Computed values

Fe3 In1 (Pm-3m); r2SCAN meta-GGA; formation energy: 0.14 eV per atom
Se2 Sn3 Te1 (P-3m1); r2SCAN with spin-orbit coupling; signed inversion gap at the r2SCAN level (positive if normal, negative if inverted): 0.25 eV
Al5 Mn2 (0001) (P63/mmc); r2SCAN meta-GGA (remark: on the first side of (0001), with the saddle 0.20 eV below the gas); dissociative adsorption barrier of gas-phase NH3 (r2SCAN): 0.00 eV
monoclinic AlNbO4 (C2/m), Pd on Al's site; the study of a defect (r2SCAN, against HSE06's band edges); ΔHf of the defect at EF = E_VBM + Eg/2 in its most favorable growth limit: 1.48 eV
Ga1 O1 Y3 (Cmcm); r2SCAN meta-GGA; formation energy: -1.58 eV per atom
Au2 Ba1 Se4 Si1 (I222); the study of doping limits (r2SCAN+rVV10, against HSE06's band edges); CBM energy minus n-type Fermi-level pinning energy: 1.155 eV
B2 MgPd (1 1 0), slab: large; BEEF-vdW, on RPBE's structures; energy of adsorption Ead of carbon at the BEEF-vdW level: 3.50 eV; energy of adsorption Ead of oxygen at the BEEF-vdW level: -0.35 eV; E_ads(C) − E_ads(O) (BEEF-vdW): 3.856 eV
Hf1 O6 Si2 (C2/c), interstitial N atom (N_i); r2SCAN meta-GGA; change in total magnetization of the cell upon insertion of one N atom: 1 Bohr magnetons
O6 Y3 Zr1 (P21/m); r2SCAN meta-GGA; formation energy: -3.62 eV per atom
As1 Co1 Hf1 (Pnma); r2SCAN meta-GGA; incompressibility: 194 GPa
Mn1 N48 W7 Zr24 (Cm); r2SCAN meta-GGA; volume: 12.4 Å^3/atom
Mo1 Ni1 P3 W1 (1 1 1) (C2/m), spin polarisation off; r2SCAN meta-GGA; E_vac − EF: 5.13 eV
N1 Sb1 Zr3 (Cmcm); r2SCAN meta-GGA; magnetic moment: 0.00 μB/atom
As2 Se1 Te2 (R-3m); r2SCAN+D4; magnetic moment: 0.00 μB/atom
Ca7 O38 Si1 Ta12 (R3); r2SCAN meta-GGA; formation energy: -3.09 eV per atom
Ba2 N2 Zn1 (I4/mmm), neutral vacancy on the N sublattice (VN), under nitrogen-rich conditions; r2SCAN meta-GGA; defect formation enthalpy ΔHf: 1.17 eV
Be1 O2 Zn1 (1 0 0) (Pna21); r2SCAN meta-GGA; surface energy σ: 1.20 J/m^2
Nb6IrAu (Pm-3), (100) surface; r2SCAN meta-GGA; surface energy σ: 2.52 J/m^2
Co4 Zn1 (I4/m); r2SCAN meta-GGA; volume: 11.2 Å^3/atom
Ca3 O7 Zr2 (1 1 1) (Cmcm); r2SCAN+rVV10; surface energy σ: 1.32 J/m^2
Ba3FeN3 (P63/m), neutral N vacancy, N-rich; r2SCAN meta-GGA; defect formation enthalpy ΔHf: 2.51 eV
clinopyroxene CaMnGe2O6; r2SCAN meta-GGA; largest atomic magnetic moment: 4.16 Bohr magnetons; saturation magnetisation μ_0M_s: 0.00 T; FM stabilisation energy against the most favourable competing order: -14 meV per magnetic atom [measured: ordered moment = 4.1 μB (for Mn, 1.4 K)]
SrTeO4 (Pbcn); DD-RSH-CAM with spin-orbit coupling; calculated band gap: 6.61 eV
Hg3BeS4 (I-42m); r2SCAN meta-GGA; formation energy: -0.44 eV per atom
A15 Nb3Sn (Pm-3n); r2SCAN meta-GGA; formation energy: -0.23 eV per atom [measured: NbSn0.3333 (alloy, Pm-3n): formation enthalpy = -21.59 kJ/mol (298 K, Knudsen effusion mass spectrometry at high temperature)]
As1 K1 Se2 (Cc); r2SCAN+rVV10; incompressibility: 15 GPa
β'-Mo9O26; HSE06 hybrid DFT; calculated minimum direct band gap: 0.10 eV; calculated fundamental gap including spin–orbit effects: 0.08 eV; density: 4.22 g cm⁻³
As2 Ca4 S1 (I-42d); HSE06 hybrid DFT; volume: 24.7 Å^3/atom
Ba3InAs3 (Pnma), (100) surface; r2SCAN+rVV10; surface energy σ: 0.45 J/m^2
Be1 Cu2 Ge1 S4 (I-42m); r2SCAN meta-GGA; formation energy: -0.59 eV per atom
Ag4 Si1 (I4/m); r2SCAN meta-GGA; calculated band gap: 0.00 eV
Ge3 Sr1 Zn4 (P4/mmm); r2SCAN meta-GGA; formation energy: -0.24 eV per atom